Computed values

crystal & space group & method & remark & result & experimental value \\
\hline
Bi2MnTe4 & R-3m & PBEsol+DMFT at 600 K, paramagnetic & - & maximum root-mean-square z component of the instantaneous local moment in DMFT 4.79 Bohr magnetons; maximum single-axis long-lived local moment of the paramagnetic phase from DMFT 4.77 Bohr magnetons; paramagnetic bandgap E$_{g}$ calculated with DMFT 1.02 eV & band gap 0.17 eV (single crystal, 30 K, infrared interband onset) \\
calcite-type vanadium(III) borate & #167 & r²SCAN+DMFT at 600 K, paramagnetic & - & maximum root-mean-square z component of the instantaneous local moment in DMFT 2.15 Bohr magnetons; maximum single-axis long-lived local moment of the paramagnetic phase from DMFT 1.98 Bohr magnetons & - \\
CoRa$_{2}$Si$_{2}$O$_{7}$ & #15 & PBEsol+DMFT at 600 K, paramagnetic & - & maximum root-mean-square z component of the instantaneous local moment in DMFT 2.89 Bohr magnetons; maximum single-axis long-lived local moment of the paramagnetic phase from DMFT 2.90 Bohr magnetons; paramagnetic bandgap E$_{g}$ calculated with DMFT 4.49 eV & - \\
Mn3N & P6322 & r²SCAN+DMFT at 600 K, paramagnetic & - & maximum root-mean-square z component of the instantaneous local moment in DMFT 3.32 Bohr magnetons; maximum single-axis long-lived local moment of the paramagnetic phase from DMFT 2.97 Bohr magnetons; band gap of the paramagnetic state from DMFT 0.0 eV & - \\
strontium lutetium ruthenium oxide Sr$_{2}$LuRuO$_{6}$ & #14 & PBEsol+DMFT at 600 K, paramagnetic & - & maximum root-mean-square z component of the instantaneous local moment in DMFT 2.71 Bohr magnetons; maximum single-axis long-lived local moment of the paramagnetic phase from DMFT 2.41 Bohr magnetons; paramagnetic bandgap E$_{g}$ calculated with DMFT 1.3 eV & - \\
orthorhombic VSmO$_{3}$ & - & PBEsol+DMFT at 600 K, paramagnetic & 4f moments left out; 4f levels left out & maximum root-mean-square z component of the instantaneous local moment in DMFT 2.13 Bohr magnetons; maximum single-axis long-lived local moment of the paramagnetic phase from DMFT 1.91 Bohr magnetons; paramagnetic bandgap E$_{g}$ calculated with DMFT 0.83 eV & - \\
α-manganomanganic oxide & - & PBEsol+DMFT at 600 K, paramagnetic & - & maximum root-mean-square z component of the instantaneous local moment in DMFT 4.83 Bohr magnetons; maximum single-axis long-lived local moment of the paramagnetic phase from DMFT 4.81 Bohr magnetons; paramagnetic bandgap E$_{g}$ calculated with DMFT 2.36 eV & - \\
columbite-type NiV2O6 & Pbcn & PBEsol+DMFT at 600 K, paramagnetic & - & maximum root-mean-square z component of the instantaneous local moment in DMFT 1.86 Bohr magnetons; maximum single-axis long-lived local moment of the paramagnetic phase from DMFT 1.80 Bohr magnetons; paramagnetic bandgap E$_{g}$ calculated with DMFT 2.41 eV & - \\
CoCrO$_{4}$ (cobaltous chromate) & #63 & PBEsol+DMFT at 600 K, paramagnetic & - & maximum root-mean-square z component of the instantaneous local moment in DMFT 2.84 Bohr magnetons; maximum single-axis long-lived local moment of the paramagnetic phase from DMFT 2.79 Bohr magnetons; paramagnetic bandgap E$_{g}$ calculated with DMFT 1.45 eV & - \\
V$_{2}$NiTe$_{2}$O$_{10}$ & #2 & r²SCAN+DMFT at 600 K, paramagnetic & - & maximum root-mean-square z component of the instantaneous local moment in DMFT 1.88 Bohr magnetons; maximum single-axis long-lived local moment of the paramagnetic phase from DMFT 1.82 Bohr magnetons; paramagnetic bandgap E$_{g}$ calculated with DMFT 2.37 eV & - \\
orthorhombic CrVO4 & Cmcm & PBEsol+DMFT at 600 K, paramagnetic & - & maximum root-mean-square z component of the instantaneous local moment in DMFT 3.05 Bohr magnetons; maximum single-axis long-lived local moment of the paramagnetic phase from DMFT 2.90 Bohr magnetons; paramagnetic bandgap E$_{g}$ calculated with DMFT 2.09 eV & optical gap 2.62 eV (from a Tauc plot for direct transitions, at room temperature, by optical absorption, on a pressed polycrystalline pellet) \\
Mn$_{2}$GeO$_{4}$ (manganese(II) orthogermanate) & #55 & PBEsol+DMFT at 600 K, paramagnetic & - & maximum root-mean-square z component of the instantaneous local moment in DMFT 4.86 Bohr magnetons; maximum single-axis long-lived local moment of the paramagnetic phase from DMFT 4.84 Bohr magnetons; paramagnetic bandgap E$_{g}$ calculated with DMFT 3.08 eV & - \\
Cu2NiO3 & Pmmn & r²SCAN+DMFT at 600 K, paramagnetic & - & maximum root-mean-square z component of the instantaneous local moment in DMFT 1.89 Bohr magnetons; maximum single-axis long-lived local moment of the paramagnetic phase from DMFT 1.86 Bohr magnetons; band gap of the paramagnetic state from DMFT 2.7 eV & - \\
strontium manganese tin sulfide SrMnSnS$_{4}$ & #43 & PBEsol+DMFT at 600 K, paramagnetic & - & maximum root-mean-square z component of the instantaneous local moment in DMFT 4.79 Bohr magnetons; maximum single-axis long-lived local moment of the paramagnetic phase from DMFT 4.76 Bohr magnetons; paramagnetic bandgap E$_{g}$ calculated with DMFT 2.42 eV & - \\
grattarolaite (Fe$_{3}$O$_{7}$P) & #160 & PBEsol+DMFT at 600 K, paramagnetic & - & maximum root-mean-square z component of the instantaneous local moment in DMFT 4.74 Bohr magnetons; maximum single-axis long-lived local moment of the paramagnetic phase from DMFT 4.71 Bohr magnetons; paramagnetic bandgap E$_{g}$ calculated with DMFT 4.6 eV & - \\
Ba6Ni5O15 & R32 & r²SCAN+DMFT at 600 K, paramagnetic & - & maximum root-mean-square z component of the instantaneous local moment in DMFT 1.92 Bohr magnetons; maximum single-axis long-lived local moment of the paramagnetic phase from DMFT 1.88 Bohr magnetons; paramagnetic bandgap E$_{g}$ calculated with DMFT 1.69 eV & - \\
spinel cobalt manganite & - & PBEsol+DMFT at 600 K, paramagnetic & - & maximum root-mean-square z component of the instantaneous local moment in DMFT 3.98 Bohr magnetons; maximum single-axis long-lived local moment of the paramagnetic phase from DMFT 3.90 Bohr magnetons; paramagnetic bandgap E$_{g}$ calculated with DMFT 1.93 eV & - \\
CdNi2TeO6 & R3 & r²SCAN+DMFT at 600 K, paramagnetic & - & maximum root-mean-square z component of the instantaneous local moment in DMFT 1.92 Bohr magnetons; maximum single-axis long-lived local moment of the paramagnetic phase from DMFT 1.89 Bohr magnetons; paramagnetic bandgap E$_{g}$ calculated with DMFT 2.7 eV & - \\
Fe9O10 & P-1 & PBEsol+DMFT at 600 K, paramagnetic & - & maximum root-mean-square z component of the instantaneous local moment in DMFT 4.79 Bohr magnetons; maximum single-axis long-lived local moment of the paramagnetic phase from DMFT 4.77 Bohr magnetons & - \\
pyrochlore Lu2V2O7 & Fd-3m & r²SCAN+DMFT at 600 K, paramagnetic & - & maximum root-mean-square z component of the instantaneous local moment in DMFT 1.50 Bohr magnetons; maximum single-axis long-lived local moment of the paramagnetic phase from DMFT 0.98 Bohr magnetons & - \\
popovite (Cu$_{5}$O$_{10}$As$_{2}$) & - & PBEsol+DMFT at 600 K, paramagnetic & - & maximum root-mean-square z component of the instantaneous local moment in DMFT 0.95 Bohr magnetons; maximum single-axis long-lived local moment of the paramagnetic phase from DMFT 0.90 Bohr magnetons & - \\
yttrium titanium oxide YTi$_{2}$O$_{5}$ & #31 & r²SCAN+DMFT at 600 K, paramagnetic & - & maximum root-mean-square z component of the instantaneous local moment in DMFT 1.38 Bohr magnetons; maximum single-axis long-lived local moment of the paramagnetic phase from DMFT 0.97 Bohr magnetons; paramagnetic bandgap E$_{g}$ calculated with DMFT 1.6 eV & - \\
Cu3MgV4O14 & P1 & r²SCAN+DMFT at 600 K, paramagnetic & - & maximum root-mean-square z component of the instantaneous local moment in DMFT 0.94 Bohr magnetons; maximum single-axis long-lived local moment of the paramagnetic phase from DMFT 0.84 Bohr magnetons; paramagnetic bandgap E$_{g}$ calculated with DMFT 2.48 eV & - \\
full-Heusler TiRu$_{2}$Ge & - & r²SCAN+DMFT at 600 K with a fixed double counting, paramagnetic & - & maximum root-mean-square z component of the instantaneous local moment in DMFT 1.47 Bohr magnetons; maximum single-axis long-lived local moment of the paramagnetic phase from DMFT 0.07 Bohr magnetons & - \\
magnesium vanadium oxide Mg$_{4}$VO$_{5}$ & #87 & PBEsol+DMFT at 600 K, paramagnetic & - & maximum root-mean-square z component of the instantaneous local moment in DMFT 2.99 Bohr magnetons; maximum single-axis long-lived local moment of the paramagnetic phase from DMFT 2.92 Bohr magnetons; paramagnetic bandgap E$_{g}$ calculated with DMFT 3.52 eV & - \\
strontium copper fluoride Sr$_{2}$CuF$_{6}$ & #64 & r²SCAN+DMFT at 600 K, paramagnetic & - & maximum root-mean-square z component of the instantaneous local moment in DMFT 0.98 Bohr magnetons; maximum single-axis long-lived local moment of the paramagnetic phase from DMFT 0.94 Bohr magnetons & - \\
bismuth nickel oxide Bi$_{2}$NiO$_{6}$ & #136 & r²SCAN+DMFT at 600 K, paramagnetic & - & maximum root-mean-square z component of the instantaneous local moment in DMFT 1.86 Bohr magnetons; maximum single-axis long-lived local moment of the paramagnetic phase from DMFT 1.80 Bohr magnetons; paramagnetic bandgap E$_{g}$ calculated with DMFT 0.0 eV & - \\
MgMn5O8 & I-4m2 & PBEsol+DMFT at 600 K, paramagnetic & - & maximum root-mean-square z component of the instantaneous local moment in DMFT 4.83 Bohr magnetons; maximum single-axis long-lived local moment of the paramagnetic phase from DMFT 4.81 Bohr magnetons; paramagnetic bandgap E$_{g}$ calculated with DMFT 2.29 eV & - \\
spinel cobalt(II) chromite & - & PBEsol+DMFT at 600 K, paramagnetic & - & maximum root-mean-square z component of the instantaneous local moment in DMFT 3.06 Bohr magnetons; maximum single-axis long-lived local moment of the paramagnetic phase from DMFT 2.92 Bohr magnetons; paramagnetic bandgap E$_{g}$ calculated with DMFT 2.8 eV & band gap 2.5 eV (single crystal, 10 K, optical conductivity onset from reflectivity) \\
wolframite-type manganese(II) molybdate & - & r²SCAN+DMFT at 600 K, paramagnetic & - & maximum root-mean-square z component of the instantaneous local moment in DMFT 4.78 Bohr magnetons; maximum single-axis long-lived local moment of the paramagnetic phase from DMFT 4.75 Bohr magnetons; paramagnetic bandgap E$_{g}$ calculated with DMFT 1.71 eV & - \\
orthorhombic chromium(III) molybdate & #60 & r²SCAN+DMFT at 600 K, paramagnetic & - & maximum root-mean-square z component of the instantaneous local moment in DMFT 3.00 Bohr magnetons; maximum single-axis long-lived local moment of the paramagnetic phase from DMFT 2.84 Bohr magnetons; paramagnetic bandgap E$_{g}$ calculated with DMFT 2.55 eV & - \\
Zn3MnFe8O16 & P-4m2 & PBEsol+DMFT at 600 K, paramagnetic & - & maximum root-mean-square z component of the instantaneous local moment in DMFT 4.80 Bohr magnetons; maximum single-axis long-lived local moment of the paramagnetic phase from DMFT 4.78 Bohr magnetons; paramagnetic bandgap E$_{g}$ calculated with DMFT 4.26 eV & - \\